Calculated properties

ordered Mg0.5Zn0.5O (P3m1), +2% isotropic strain within the (0001) plane by rigid-ion Morse (force field) -> atomic volume 11.9 Å3/atom
ordered In0.5Al0.5N (P3m1) by PBE -> atomic volume 13.3 Å3/atom
Sc3InGaN5 (I4mm), +1% uniaxial strain along [001] by PBEsol -> atomic volume 11.2 Å3/atom
rhombohedral barium titanate by PBEsol -> atomic volume 12.8 Å3/atom [measured: volume 12.84 Å³/atom (diffraction)]
In3B4P7 (Cm), external pressure of 2 GPa by r2SCAN+rVV10 -> atomic volume 19.4 Å3/atom
Fe-In compound Fe3In2 (R-3m) by PBE -> atomic volume 16.2 Å3/atom
lead calcium ruthenium oxide PbCaRu2O6 (I-42m) by MACE-MPA-0 (machine-learned potential) -> atomic volume 12.3 Å3/atom
AlB2N3 (R32) by PBE -> atomic volume 9.9 Å3/atom